First-principles data

crystal, space group, case, method, remark, formation energy [eV per atom], lab value
BiSb3Se3Te3, Cm, "two-dimensional crystal, number of layers: 1", LAK, doubtful: it includes the strain energy of another functional's geometry, -0.12, -
beryllium fluoride, P6222, -, SevenNet-l3i5+D3(BJ) (machine-learned potential), -, -3.26, "BeF2 (quartz type, P3121): formation enthalpy = -1026.8 kJ/mol (298 K)"
ordered Ge0.5Si2.5N4, Pm, -, PBEsol, -, -1.03, -
FeB-type titanium monosilicide, Pnma, -, PBE, doubtful: it includes the strain energy of another functional's geometry, -0.76, formation enthalpy = -143 kJ/mol (mass spectrometry)
AlGaN2, Cm, -, PBEsol, -, -1.02, -
ditungsten boride, I4/mcm, -, PBE, -, -0.27, "formation enthalpy = -66.9 kJ/mol (tetragonal, 298 K)"
CePt2Si2, P4/nmm, -, SevenNet-l3i5 (machine-learned potential), -, -1.10, -
HfZrP2Cl2, Pm, "two-dimensional crystal, number of layers: 1", PBE+D3(BJ), -, -1.06, -